Calculated properties

lithium gallium sulfide LiGaS2 (I-42d, tetragonal); GGA-PBEsol (remark: doubtful); volume: 20.1 Å³/atom [lab value: LiGaS2 (Pna21): volume 20.01 Å³/atom (diffraction)]